Computed values

Within r²SCAN+rVV10 shifted to the HSE06 gap, AtCs2HO (space group P21/m) is found to have a n∞ of 1.75, an ion-clamped dielectric constant of 3.06, an optical constant n at 589 nm of 1.79, a long-wavelength birefringence of 0.016, a birefringence (λ = 589 nm) of 0.014 and an Abbe value of 25. Within r²SCAN+rVV10, Cl3RbSr (space group Pnma) is found to have a 4p-projected electron count per Rb site in the occupied bands of 6.0, a centroid of the occupied Rb 4p PDOS (E_VBM = 0) of -8.06 eV, a 3p-projected electron count per Cl site in the occupied bands of 5.8 and a centroid of the occupied Cl 3p PDOS (E_VBM = 0) of -0.60 eV. Within DFT-r2SCAN, BiO3Sc (space group R3c) is found to have a Bader volume averaged over Bi sites of 18.9 Å³, a Bader volume averaged over Sc sites of 8.4 Å³ and a Bader volume averaged over O sites of 13.9 Å³. LiNb4O6 (space group Pmmm) was studied in DFT-r2SCAN, where its ε2^inter(3 eV) equals 10 and its ε2^inter(5 eV) equals 7.3. Cs2LiNaTe2 (space group Ibam) was studied in r²SCAN+rVV10, where its formation energy per atom equals -1.25 eV/atom. As4Ba3Pd4 (space group C2/m) was studied in DFT-r2SCAN, where its 4p-projected electron count per As site in the occupied bands equals 4.0 and its EF-referenced center of mass of the occupied As 4p partial DOS equals -2.98 eV. Within DFT-r2SCAN, AsCaMn2N (space group Cmcm) is found to have a me*[001] of 0.63 mₑ, an electron effective mass along the a axis of 0.85 mₑ and an electron effective mass along b of 8.3 mₑ. Within r²SCAN+rVV10, Br3Cl2In5 (space group C2/m) is found to have a shortest In–Cl bond length of 3.15 Å and a shortest In–Br bond length of 3.33 Å. Within DFT-r2SCAN, Au2Zn15Zr2 (space group R-3m) is found to have an ε2^inter(3 eV) of 26 and an ε2^inter(5 eV) of 6.7. Within DFT-r2SCAN, MgOZr3 (space group Cmcm) is found to have an optical dielectric constant (real part, 633 nm) of 0.39 and an imaginary part of the dielectric constant at a wavelength of 633 nm of 22. ClF5NRe (space group P21/m) was studied in r²SCAN + SOC, where its energy separation of the spin-split valence bands equals 0.00 meV, its valence-band spin-splitting coefficient α equals 0.00 eV Å, its conduction-band spin splitting equals 0.00 meV and its conduction-band spin-splitting coefficient α equals 0.00 eV Å. Cl2Cs2F4Os (space group Fmmm) was studied in r²SCAN+rVV10, where its shortest Os–F bond length equals 1.91 Å, its shortest Os–Cl bond length equals 2.34 Å and its shortest Cs–F bond length equals 3.20 Å. Within r²SCAN+U, CdNi2O6Te (space group R3) is found to have a total magnetic moment per atom of 0.00 μB per atom. AlNi5 (space group C2/m) was studied in DFT-r2SCAN, where its C46 equals -3.4 GPa. Within r²SCAN+U, Cr3LiMn2O8 (space group R3m) is found to have an effective mass of holes in the a–b plane of 2.4 mₑ and a c-axis hole mass mh,c of 7.7 mₑ. Within DFT-r2SCAN, Be2GeP4Sn (space group I-4) is found to have a 5s-projected electron count per Sn site in the occupied bands of 1.2, a centroid of the occupied Sn 5s PDOS (E_VBM = 0) of -8.03 eV, a 5p-projected electron count per Sn site in the occupied bands of 2.2, a 4s-projected electron count per Ge site in the occupied bands of 1.3, a centroid of the occupied Ge 4s PDOS (E_VBM = 0) of -9.60 eV and a 4p-projected electron count per Ge site in the occupied bands of 2.4. Within r²SCAN+rVV10, GaO3Rh (space group Cmc21) is found to have a DOS effective mass m*_DOS (holes) of 4.5 mₑ, an effective density of states for holes at T = 300 K of 2.4e+20 cm⁻³ and an energy separation between the two highest valence bands of 0.00 eV. C16H14O7 (space group P-1) was studied in r²SCAN+rVV10, where its conduction-band effective mass equals 27.00 mₑ. C15H12CoN6O3 (space group P-1) was studied in r²SCAN+rVV10, where its Bader volume averaged over Co sites equals 8.9 Å³, its Bader volume averaged over C sites equals 9.9 Å³, its Bader volume averaged over O sites equals 14.2 Å³, its Bader volume averaged over N sites equals 19.8 Å³ and its Bader volume averaged over H sites equals 5.8 Å³. Within DFT-r2SCAN, BaCa2O7Ti2 (space group I4/mmm) is found to have an electronic band gap at the r2SCAN level without SOC of 2.16 eV. Br3ClPdRb2 (space group Amm2) was studied in r²SCAN+rVV10, where its energy separation between the two highest valence bands equals 0.07 eV. As measured, Fe12O19Sr (P63/mmc) has a volume of 10.39 Å³/atom (diffraction). strontium hexaferrite (Fe12O19Sr) was studied in r²SCAN+U, where its volume equals 10.9 Å^3/atom. Fe6GeTi (space group P4/mmm) was studied in DFT-r2SCAN, where its reflection dip wavelength λ_dip equals 550 nm and its reflectance at the local minimum of the reflection spectrum equals 50 %. Within DFT-r2SCAN, Au2InLa3 (space group P4/mmm) is found to have a resistivity–mean free path product along the worst axis of 17.3 ×10⁻¹⁶ Ω m².